CdZn5O6 (space group Pmm2), +0.8% biaxial strain in the (001) plane
functional: PET-OMAD-S (machine-learned potential)
cell volume per atom: 12.4 Å3/atom

ε-Cu3Sn (space group Pmmn, orthorhombic), +2.4% isotropic strain within the (001) plane
functional: DFT-LDA
cell volume per atom: 13.6 Å3/atom
experiment: unstrained Cu3Sn (Pmmn): volume = 14.05 Å³/atom (diffraction)